At the rev-vdW-DF2 level, PbTaSe2 (space group P-6m2, no. 187) shows a D(E) averaged from about 0.2 eV below to about 0.2 eV above EF of 0.423 states/eV per atom and a mean magnitude of the group velocity on the Fermi surface of 5.248 10⁵ m/s.
According to MACE-MPA-0 (machine-learned potential), InAuSe2 (space group P3m1, no. 156) has an average volume per atom of 30 Å³/atom.
At the DFT (PBEsol) level, a 2D sheet of Zr2Hf3S10 (uniaxial strain εxx = +1.5%, x ∥ shortest lattice vector) (remark: doubtful) shows an electron effective mass of 0.49 mₑ.
According to B3LYP, CdY2Se4 (space group P3m1, no. 156) (at 1 gigapascals) has a calculated min. direct gap of 1.655 eV.
According to DFT (PBE), GaB3P4 (space group P-43m, no. 215) has a Hill-averaged Poisson ratio of 0.171, an estimated Vickers hardness (empirical correlation) of 16.70 GPa, a polycrystalline P-wave velocity of 9.051 km/s, a transverse sound velocity vt of the polycrystalline aggregate of 5.704 km/s and an elastic Debye temperature θD of 779.1 K.
At the DFT (PBE) level, NiFeSi2 (space group P21, no. 4) shows an average volume per atom of 11 Å³/atom.
According to revPBE, VTiO4 (space group P-421m, no. 113) has a magnetic moment per atom of 0.2 μ_B/atom.
According to DFT (PBE), SnIn3Ag3Sb (space group Pm, no. 6) (biaxial ε∥ = -1.2%, (010) plane) has a D(E) averaged from about 0.2 eV below to about 0.2 eV above EF of 0.373 states/eV per atom, a strain energy of 0.400 meV/atom and a mean biaxial stress (tension positive) of -0.205 GPa.
At the HSEsol level, MnCdTe2 (space group Cm, no. 8) (strained +0.75% in shear between [100] and [010]) shows a magnetic moment per atom of 0.0 μ_B/atom.
According to DFT (PBE), GeSiO4 (space group C2, no. 5) has a calculated E_gap of 4.0 eV.
At the SevenNet-l3i5 (machine-learned potential) level, Sr2HfSnO6 (space group I4/m) (remark: without LO-TO splitting) shows a top zone-centre optical mode of 775 1/cm.
At the DFT (PBEsol) level, SnVO4 (space group Cmmm, no. 65) (strained +2.4% in shear between [100] and [001]) shows a D(E) averaged from about 0.2 eV below to about 0.2 eV above EF of 0.317 states/eV per atom, an electron spin polarization in an energy window around EF of 99.99 %, a largest atomic spin magnetic moment of 1.001 μ_B, a strain energy of 2.719 meV/atom and a stress in shear of 3.297 GPa.
According to DFT (PBEsol), smithsonite (ZnCO3) (at 20 gigapascals) has a calculated min. direct gap of 4.567 eV.
At the DFT (PBEsol) level, AlGaAs2 (space group P3m1, no. 156) shows an electron effective mass of 0.08 mₑ.
According to PET-OMat-S (machine-learned potential), MoIrCuAl6 (space group I4mm) has a c44 of 47.41 GPa.
At the MACE-MPA-0 (machine-learned potential) level, Nb2ZrN3 (space group P-3m1, no. 164) shows an E_form of -1.2 eV per atom.
According to DFT (PBE), Re2Se3Te (space group P3m1, no. 156) (at the lattice parameters of W2Se3Te) has a D(E) averaged from about 0.2 eV below to about 0.2 eV above EF of 0.784 states/eV per atom, an electron spin polarization in an energy window around EF of 19.04 % and a largest atomic spin magnetic moment of 0.391 μ_B.
According to r2SCAN meta-GGA, CoSi2 (space group Fm-3m, no. 225) (at the lattice parameters of RuSi2) has a magnetic moment per atom of 0.0 μ_B/atom.
At the HSE06@PBE level, GeSi2N4 (space group P21/m, no. 11) (ε_[010] = +1.6%, uniaxial) shows a calculated E_gap of 5.0 eV.
At the MACE-MPA-0 (machine-learned potential) level, AgMo (space group P-6m2, no. 187) shows a c44 of 37.43 GPa and a Hill-averaged Poisson ratio of 0.422.
According to DFT (PBEsol), W2NbTa (space group P2/m, no. 10) (ε_[100] = -3%, uniaxial) has a D(E) averaged from about 0.2 eV below to about 0.2 eV above EF of 0.657 states/eV per atom, a strain energy of 11.12 meV/atom and a stress along the uniaxial loading direction (positive for tension) of -7.913 GPa.
According to DFT (PBEsol), Ge3Si3N8 (space group C2, no. 5) (biaxial ε∥ = +1%, (010) plane) (remark: doubtful) has a hole effective mass (harmonic mean over directions) of 1.366 mₑ.
At the r2SCAN meta-GGA level, Ge3S2Te (space group P-3m1, no. 164) shows an average volume per atom of 22 Å³/atom.
According to SevenNet-0 (machine-learned potential), NbTaLi2O6 (space group Amm2, no. 38) has an average volume per atom of 15 Å³/atom.
According to HSE06 hybrid DFT, tetragonal perovskite TiPbO3 (biaxial ε∥ = +3.6%, (100) plane) has a calculated min. direct gap of 3.789 eV.
At the RPBE level, MoPI (space group P-6m2, no. 187) shows a D(E) averaged from about 0.2 eV below to about 0.2 eV above EF of 0.737 states/eV per atom, an electron spin polarization in an energy window around EF of 55.11 % and a largest atomic spin magnetic moment of 1.267 μ_B.
At the r2SCAN meta-GGA level, ZnCd7Se8 (space group P3m1, no. 156) shows an average volume per atom of 28 Å³/atom.
At the CHGNet 0.3.0 (machine-learned potential) level, CuPt-ordered In2AsSb (space group R3m, no. 160) ((10-10)-plane biaxial strain: +1.5%, cell clamped out of plane) shows a strain energy of 3.230 meV/atom and a mean biaxial stress (tension positive) of 1.006 GPa.
According to HSEsol, NiFeF4 (space group Cmmm, no. 65) has a largest atomic spin magnetic moment of 3.446 μ_B.
When unstrained CdSiAs2 (chalcopyrite, I-42d) is measured, the density is 5.12 g/cm³ (298 K, X-ray). At the DFT (PBEsol) level, CdSiAs2 (space group R3m, no. 160) (biaxial ε∥ = -2.4%, (0001) plane) shows a unit-cell parameter a of 3.998 Å, a lattice parameter c of 20.58 Å, a ρ of 5.076 g/cm³, a mean nearest-neighbour distance of 2.392 Å, a shortest As–X distance (X in the first shell) of 2.278 Å and a maximum first-shell As–neighbour separation r_max of 2.633 Å.
According to DFT (PBE), TiZr2TaSi4 (space group Pmm2) (+1.6% uniaxial strain along [010]) has a D(E) averaged from about 0.2 eV below to about 0.2 eV above EF of 0.534 states/eV per atom, a strain energy of 1.663 meV/atom and a stress along the uniaxial loading direction (positive for tension) of 2.020 GPa.
In experiments on unstrained BaS (Fm-3m), the highest zone-centre phonon is 150 cm⁻¹ (infrared reflection TO mode). At the DFT (PBE) level, rock-salt BaS (space group Fm-3m, no. 225) (ε_[001] = -1%, uniaxial) (remark: without LO-TO splitting) shows a top zone-centre optical mode of 151 1/cm.